RbLiNd2Mo4O16 (C2/c): calculated and measured properties

### Volume
| source | value | notes |
|---|---|---|
| r²SCAN | 14.13 Å³/atom | calculated |
| lab | 14.05 Å³/atom | diffraction |